Calculated properties

TiNiB4 in Cmmm; GGA-PBEsol; formation energy per atom -0.50 eV atom⁻¹
Rb₂SiGeH₆ in Pm, #6; MACE-MPA-0+D3(BJ) (machine-learned potential); formation energy per atom -0.22 eV atom⁻¹
CdMnSe₂ in R3̄m, #166, using the MnHgSe₂ cell parameters; GGA-PBEsol; average nearest-neighbor distance 2.660 angstrom; ⟨d⟩ from the Cd site to its 12 NNs 3.440 angstrom
Mg3HgS4 in P-43m, +1% biaxial strain in the (110) plane; PBEsol+D4 (remark: without LO-TO splitting); highest-frequency Γ mode without LO–TO splitting 348 cm^-1
BiPb₆Ca₃Sb₂ in C2/m, #12; DFT-LDA; mean density of states in a window of roughly ±0.4 eV centred on EF 0.526 states/eV per atom
ZnMgO₂ in P3m1, #156; GGA-PBEsol; computed minimum direct band gap 1.563 eV; vs experimental value: ZnMgO2 (alloy, P63mc): band gap = 4.5 eV (film)
Ba2CdIn in Fm-3m; r²SCAN; atomic volume 38.4 Å³ per atom
MoB2 in P63/mmc; HSE; mean density of states in a window of roughly ±0.4 eV centred on EF 0.209 states/eV per atom; Voigt–Reuss–Hill shear modulus 251.9 GPa; E_Hill 601.3 GPa; c11 631.4 GPa; c12 129.2 GPa; c13 169.9 GPa; vs experimental value: MoB2 (phase not stated): Young's modulus = 569 GPa
GaHgSTe in P3̄m1, #164; r2SCAN+D3(BJ); mean density of states in a window of roughly ±0.2 eV centred on EF 0.229 states/eV per atom
ZrAl₂MgO₆ in P3̄m1, #164; DFT-LDA (remark: doubtful: it includes the strain energy of another functional's geometry); formation energy per atom -3.26 eV atom⁻¹
LuSi₂NbO₈ in I4̄m2, #119; PET-OMat-S (machine-learned potential); lowest optical phonon frequency at Γ (imaginary shown as negative) 129.7 cm^-1; directionally averaged lattice thermal conductivity κL at 300 K 11.80 W/m·K; in-plane (⊥ c) lattice thermal conductivity at 300 K 11.11 W/m·K; lattice contribution to the c-axis thermal conductivity at 300 K 13.17 W/m·K; orientation-averaged phonon thermal conductivity at 300 K for isotopically pure material 11.82 W/m·K
ScSbSe in I4/mmm, #139; SOGGA11; formation energy per atom -1.12 eV atom⁻¹
In₃P₂As in Pmn2₁, #31; GGA-PBEsol (remark: without LO-TO splitting); highest-frequency Γ mode without LO–TO splitting 329 cm^-1
4H-Ge in P6₃/mmc, #194, -2.4% strain along [112̄0], no Poisson relaxation; PET-OMat-S (machine-learned potential) (remark: without LO-TO splitting); highest-frequency Γ mode without LO–TO splitting 287 cm^-1; vs experimental value: Ge (Fd-3m): highest zone-centre phonon = 300 cm⁻¹ (at room temperature, by Raman spectroscopy, on intrinsic Ge)
CsBr in P63/mmc, started as P63/mmc; r²SCAN; polycrystalline shear wave velocity 1.177 km/s; elastic-constant Debye temperature TD 107.5 K; vs experimental value: CsBr (CsCl structure, Pm-3m): transverse speed of sound = 1.393 km/s (polycrystal, derived from elastic constants and density, VRH average); CsBr (Pm-3m): Debye temperature = 149 K (from elastic constants, ultrasonic elastic constants at low temperature)
Zn₃MgO₄ in P4̄3m, #215, at 2 GPa; AM05; computed minimum direct band gap 1.458 eV; vs experimental value: Mg0.25Zn0.75O (alloy, wurtzite, P63mc): band gap = 3.8 eV (film, 300 K, optical absorption)
Be₃N₂ in P6₃/mmc, #194; r²SCAN (remark: without LO-TO splitting); highest-frequency Γ mode without LO–TO splitting 1116 cm^-1
Hg₄S₃Te in P3m1, #156; PET-OMAD-S (machine-learned potential); c44 10.42 GPa; isotropic Poisson ratio (VRH) 0.388; longitudinal wave speed cL in a polycrystal 2.962 km/s; polycrystalline shear wave velocity 1.269 km/s; elastic-constant Debye temperature TD 141.6 K
Cd3HgSe4 in P3m1; HSE; computed bandgap energy 0.95 eV
NiCuNbMg in F4̄3m, #216, using the MgNbIrNi cell parameters; GGA-PBEsol; mean density of states in a window of roughly ±0.2 eV centred on EF 0.489 states/eV per atom; mean Fermi velocity ⟨vF⟩ 2.716 10⁵ m/s; largest on-site spin moment 0.000 Bohr magnetons; intraband plasma frequency ωp (isotropic average) 2.306 eV; directionally averaged resistivity–mean free path product 26.89 10⁻¹⁶ Ω m²
PdZrGe in P6̄2m, #189; r²SCAN; mean density of states in a window of roughly ±0.2 eV centred on EF 0.348 states/eV per atom
Ti2VMo2 in R-3m; MACE-MPA-0 (machine-learned potential); K0 158 GPa
CoCu₂Sr₂O₂S₂ in I4/mmm, #139; GGA-PBEsol; formation energy per atom -1.40 eV atom⁻¹
Ba2MgSe3 in Immm; GGA-PBEsol; K0 43 GPa